Simulation summary

## wurtzite CdO
PW91 results
atomic volume: 17.0 Å³ per atom
lab value: CdO (Fm-3m): volume = 12.95 Å³/atom (diffraction)

## MnSbO3 in #15, ferromagnetic
PBEsol+U results
atomic volume: 12.3 Å³ per atom

## InGa3Te2Se2 in P3m1, +2% biaxial strain in the (0001) plane
PBEsol+D3(BJ) results
atomic volume: 27.2 Å³ per atom

## Cs5RbBr6 in #10
PBE results
atomic volume: 41.5 Å³ per atom

## PbSrTi2O6 in #123
SevenNet-0 (machine-learned potential) results
atomic volume: 12.4 Å³ per atom

## Hf2Zr3O10 in #166
SevenNet-l3i5 (machine-learned potential) results
atomic volume: 11.2 Å³ per atom

## Sn5SiGe6 in #157, -1% (0001) biaxial strain
PET-OMat-S (machine-learned potential) results
atomic volume: 28.0 Å³ per atom

## Ag5CuSn2 in #11, uniaxial [001] strain of +1.2%
PET-OMat-S (machine-learned potential) results
atomic volume: 18.7 Å³ per atom